Zr3Pb7O20 (space group No. 65) / HSE / calculated bandgap energy 1.93 eV
In5Bi2Te (space group Cm), (010) surface / r²SCAN+rVV10 / E_surf 0.45 J/m^2
AuCrS2 (space group R-3m) / r²SCAN / TD-DFT optical penetration depth δ_p at λ = 30.4 nm 26.5 nm / TD-DFT optical penetration depth δ_p at λ = 58.4 nm 9.9 nm / 30.4 nm reflectivity calculated with time-dependent DFT 0.43 % / 58.4 nm reflectivity calculated with time-dependent DFT 12.8 %
zincblende magnesium monosulfide / Boltzmann equation in r²SCAN / off-diagonal share of the lattice thermal conductivity at 300 K from r2SCAN Boltzmann transport 0.00 % / κ_L anisotropy (max/min) at 300 K from the r²SCAN phonon BTE 1.00 / lattice thermal conductivity along the least conductive direction at 300 K (BTE, r2SCAN) 43.36 W/m-K / mean relative phonon linewidth at 300 K (BTE, r2SCAN) 0.60 % / isotropic average of the lattice thermal conductivity at 300 K at the r2SCAN level 43.0 W/m-K
BaGaBO3F2 (space group No. 190) / Boltzmann equation in r²SCAN / wave-like tunneling fraction of the lattice thermal conductivity at 300 K calculated with r2SCAN 9.00 % / κ_L anisotropy (max/min) at 300 K from the r²SCAN phonon BTE 1.01 / lattice thermal conductivity along the least conductive direction at 300 K (BTE, r2SCAN) 2.54 W/m-K / mode-averaged phonon linewidth normalized by frequency at 300 K with the r2SCAN meta-GGA 2.8 % / Tr(κ_L)/3 at 300 K from DFT (r2SCAN) and the Boltzmann transport equation 2.55 W/m-K
TiS3 (titanium trisulphide) (space group No. 11), temperature: 300 / HSE06+D3 / phonon thermal conductivity along c at 300 K from Boltzmann transport calculations with the HSE06 hybrid functional 2.46 W/m-K; vs measured: thermal conductivity = 3.5 W/(m K) (polycrystal, 95% dense, laser flash diffusivity from 323 K)
Pb2La4O (space group No. 139), (001) surface plane / r²SCAN / E_surf 0.44 J/m^2
CsAgSe2O8 (space group No. 12) / r²SCAN / E_f -0.78 eV/atom
Th5Ge4Te (space group Immm) / G₀W₀@r²SCAN / τ_e at 2 eV (G₀W₀) 9.5 fs / inelastic mean free path (IMFP) of 2 eV electrons from G₀W₀ 0.9 nm / inelastic mean free path (IMFP) of 5 eV electrons from G₀W₀ 0.3 nm / hot-hole lifetime at 2 eV (G0W0) 5.8 fs / inelastic mean free path (IMFP) of 2 eV holes from G₀W₀ 1.51 nm
Zn2GeTe4 (space group I-4) / TASK / calculated E_g^dir − E_g (TASK) 0.13 eV
NaP2 (space group C2/m) / perturbation theory (r²SCAN) / high-frequency dielectric constant ε_∞ used in the AMSET calculation 7.1
Ti2SiN (space group No. 194) / r²SCAN / shear modulus of elasticity 123 GPa / Young modulus 305 GPa